## rock-salt GeS (space group Fm-3m)
SevenNet-0 (machine-learned potential) results
volume per atom: 20.2 Å³ per atom
observed: GeS (Pnma): volume 20.48 Å³/atom (diffraction)

## ScTaCl8 (space group P2), +4.5% [010]/[100] shear strain
PBE results
electron band mass: 2.74 m₀

## PbGe (space group F-43m), at the lattice parameters of SnGe
r2SCAN results
density of electronic states g(E) within roughly 0.2 eV on either side of the Fermi level: 0.098 states/eV per atom

## gamma-ZnCl2
revPBE+D3(BJ) results
elastic tensor component C33: 22.08 GPa
elastic tensor component C44: 12.51 GPa
ν (Hill average): 0.286

## ScGaAlN3 (space group P3m1), on the lattice of ScInAlN3
PBE0 results
calculated band gap Eg: 3.26 eV

## W4Ag (space group Fmmm), biaxially strained by +1.2% in the (001) plane
PBE results
longest Ag bond length in the first coordination shell: 3.300 Å
(001) out-of-plane strain: -0.963 %

## LiPdAl2 (space group Fm-3m)
MACE-MPA-0 (machine-learned potential) results
remark: without LO-TO splitting
highest Γ-point phonon frequency: 430 cm-1

## In2SbBr, 2D sheet
HSE06 results
calculated minimum direct energy gap: 1.871 eV